Calculated properties

AgScO2 [P63/mmc] was studied in PBEsol, where its average volume per atom equals 13.5 A^3/atom.
Within AM05, Al [Fm-3m] (-0.8% biaxial strain in the (111) plane) is found to have an average volume per atom of 15.9 A^3/atom. In the lab, unstrained Al (Fm-3m) shows a volume of 16.60 Å³/atom (diffraction).
Within PET-OMAD-S (machine-learned potential), anatase TiO₂ [I4₁/amd] is found to have an average volume per atom of 11.3 A^3/atom. In the lab, TiO2 (I41/amd) shows a volume of 11.35 Å³/atom (298 K, diffraction).
B₂NAs [P4̄m2] (6 GPa) was studied in PBEsol, where its average volume per atom equals 9.2 A^3/atom.
Within PBEsol, W₂IrAg [Pmm2] is found to have an average volume per atom of 15.2 A^3/atom.
half-Heusler YNiSb was studied in PET-OMat-S (machine-learned potential), where its average volume per atom equals 21.4 A^3/atom. Experiment gives it a volume of 20.96 Å³/atom (diffraction).
Within GFN1-xTB (tight binding), ordered Al₀.₅Ga₀.₅P [P4̄m2] is found to have an average volume per atom of 21.9 A^3/atom.
hexagonal La₂O₃ (+2.4% equibiaxial strain in (0001)) was studied in PET-OMat-S (machine-learned potential), where its average volume per atom equals 16.9 A^3/atom. When unstrained La2O3 (Ia-3) is measured, the volume is 18.62 Å³/atom (diffraction).
Within optB88-vdW, B2 MgPd is found to have an average volume per atom of 15.9 A^3/atom. Measurements on it find a volume of 15.78 Å³/atom (diffraction).
Sr2YTaO6 [I4/m] was studied in PBEsol, where its average volume per atom equals 13.9 A^3/atom. In experiments on Sr2YTaO6 (P21/c), the volume is 14.04 Å³/atom (293 K, diffraction).
Within PBEsol, MoNb₂N₃ [P6̄m2] is found to have an average volume per atom of 10.4 A^3/atom.
Within PBE, HfTaC₂ [P4/mmm] is found to have an average volume per atom of 11.8 A^3/atom.
HfZrAlN₃ [I4mm] was studied in r²SCAN, where its average volume per atom equals 10.9 A^3/atom.
Within PBE, dolomite-type CaB₂SnO₆ is found to have an average volume per atom of 11.4 A^3/atom. Experiment gives it a volume of 10.96 Å³/atom (diffraction).
Within PBEsol, half-Heusler ScNiSb is found to have an average volume per atom of 18.3 A^3/atom.
Within r²SCAN, C15 ZrMo₂ is found to have an average volume per atom of 18.2 A^3/atom. As measured, ZrMo2 (Fd-3m) has a volume of 17.92 Å³/atom (diffraction).
YSeH [P6̄m2] (under uniaxial strain of +1.6% in the [112̄0] direction) was studied in MACE-MPA-0+D3(BJ) (machine-learned potential), where its average volume per atom equals 16.5 A^3/atom.
bcc W was studied in LDA, where its average volume per atom equals 15.4 A^3/atom. In experiments on it, the volume is 15.85 Å³/atom (diffraction).
Within PBEsol, NiAs-type SnCu (+2.4% equibiaxial strain in (0001)) is found to have an average volume per atom of 19.0 A^3/atom. Experiment gives unstrained SnCu (P63/mmc) a volume of 19.33 Å³/atom (diffraction).
Within PBEsol, Rb [Im-3m] (+0.8% biaxial strain in the (111) plane) is found to have an average volume per atom of 87.4 A^3/atom. In experiments on unstrained Rb (Im-3m), the volume is 88.23 Å³/atom (77 K, diffraction).
Within PET-OMAD-S (machine-learned potential), ordered AlP₀.₅As₀.₅ [I4̄2d] is found to have an average volume per atom of 21.6 A^3/atom.
CuTlTe₂ [I4̄2d] was studied in r²SCAN, where its average volume per atom equals 31.4 A^3/atom.
Within PBEsol, D022 TaAl₃ is found to have an average volume per atom of 15.6 A^3/atom. In the lab, it shows a volume of 15.75 Å³/atom (293 K, diffraction).
Within PBE, marcasite-type RuSb2 [Pnnm] is found to have an average volume per atom of 21.7 A^3/atom. In experiments on RuSb2 (Pnnm), the volume is 21.05 Å³/atom (diffraction).